Crystal; Symmetry; Case; Method; Remark; Result; expt.
trigonal In3GaSe3S; P3m1; -; PET-OMat-S+D3(BJ) (machine-learned potential); -; "stiffness matrix element C44 9.56 GPa; Poisson's ratio from the Hill-averaged bulk and shear moduli 0.268"; -
hexagonal tin tantalum telluride SnTaTe4; P-6m2; -; rev-vdW-DF2; -; density of electronic states g(E) within roughly 0.2 eV on either side of the Fermi level 0.846 states/eV per atom; -
6H-carborundum; -; started as P63mc; vdW-DF-cx; doubtful: it includes the strain energy of another functional's geometry; formation enthalpy -0.25 eV/atom; formation enthalpy = -65.2 kJ/mol (6H, 298 K)
tetragonal indium lithium oxide InLiO; P4/mmm; -; DFT-LDA; -; formation enthalpy -1.37 eV/atom; -
orthorhombic WVSiN; Pmm2; -; revPBE; doubtful; formation enthalpy -0.28 eV/atom; -
In8P3As5; Pm; Pm order with 54% unlike pairs; DFT-LDA; doubtful: it includes the strain energy of another functional's geometry; total energy minus that of the Pm configuration in which 46% of pairs are unlike -0.609 meV/atom; -
NaYAsBr; P4/mmm; -; CHGNet 0.3.0 (machine-learned potential); -; minimum optical phonon frequency ω_min at the Γ point (imaginary modes negative) 47.55 1/cm; -
tetragonal TiAu2 intermetallic; I4/mmm; -; DFT (PBEsol); -; mean atomic volume 16.4 Å3/atom; volume = 16.74 Å³/atom (diffraction)
trigonal lanthanum lutetium oxide; P3m1; -; RPBE; -; calculated band gap 4.15 eV; LaLuO3 (perovskite, Pnma): optical gap = 5.6 eV
tetragonal Pb5STe4; I4/mmm; +1% biaxial strain in the (001) plane; AM05; -; "harmonic mean of the directional hole effective masses 0.128 m_0; strain energy Es 2.499 meV/atom; avg. in-plane stress (+ = tension) 1.166 GPa"; -
W5S6Se4; Cm; -; PBE+D3(BJ); doubtful; effective mass of electrons 0.52 m_0; -
Ta2GaC MAX phase; -; -; DFT (PBE); -; mean atomic volume 14.4 Å3/atom; -
α-SnSe; Pnma; +1.2% shear strain between [001] and [100]; rVV10; -; minimum optical phonon frequency ω_min at the Γ point (imaginary modes negative) 23.73 1/cm; -
monoclinic CrCoSn2 intermetallic; P2/m; -; DFT (PBEsol); -; "theoretical density 8.238 g cm⁻³; mean NN distance 2.620 angstrom; length of lattice vector a 5.233 angstrom; unit-cell parameter b 4.375 angstrom; c lattice constant 9.202 angstrom; lattice angle β of the conventional cell 90.76 deg"; -
cubic barium zirconium ruthenium oxide Ba2ZrRuO6; Fm-3m; -; HSE06 hybrid DFT; -; net magnetic moment μ 0.20 μB/atom; -
tetragonal SiSeH2; P4/mmm; on the lattice of SiTeH2; DFT (PBE); without LO-TO splitting; ω_max(Γ) 1274 1/cm; -